Calculated properties

HSE06 hybrid DFT predicts that monoclinic KClO<sub>3</sub> has a calculated direct band gap of 7.18 eV and a calculated electronic band gap E<sub>g</sub> with SOC included of 7.18 eV. Experiment gives it a band gap of 8.0 eV (reflection and photoemission yield spectra).
r2SCAN meta-GGA predicts that GdNi<sub>2</sub>Sn<sub>2</sub> [P4/nmm] has an orbital-resolved DOS at E<sub>F</sub> for Gd 5d (eV⁻¹ per Gd atom) of 0.59, an orbital-resolved DOS at E<sub>F</sub> for Gd 4f (eV⁻¹ per Gd atom) of 0.040, an orbital-resolved DOS at E<sub>F</sub> for Ni 3d (eV⁻¹ per Ni atom) of 0.47, an orbital-resolved DOS at E<sub>F</sub> for Sn 5s (eV⁻¹ per Sn atom) of 0.029 and an orbital-resolved DOS at E<sub>F</sub> for Sn 5p (eV⁻¹ per Sn atom) of 0.28.
r2SCAN meta-GGA gives Na<sub>5</sub>CoO<sub>2</sub>Te [P4/mmm] an electron density-of-states effective mass of 1.2 m0, a CB effective density of states at 300 K of 3.5e+19 cm⁻³, a CB1–CB2 separation within the CBM spin channel of 0.07 eV, a m<sub>h</sub>* of 31 m0, a density of states effective mass of holes of 16 m0 and a valence band effective density of states N<sub>v</sub> at 300 K of 1.6e+21 cm⁻³.
HSE06 hybrid DFT predicts that Li<sub>2</sub>SrCu<sub>2</sub>N<sub>2</sub> [I4<sub>1</sub>/amd] has a calculated direct band gap of 1.12 eV, a calculated electronic band gap E<sub>g</sub> with SOC included of 0.90 eV and a calculated lowest direct energy gap with spin–orbit effects of 1.11 eV.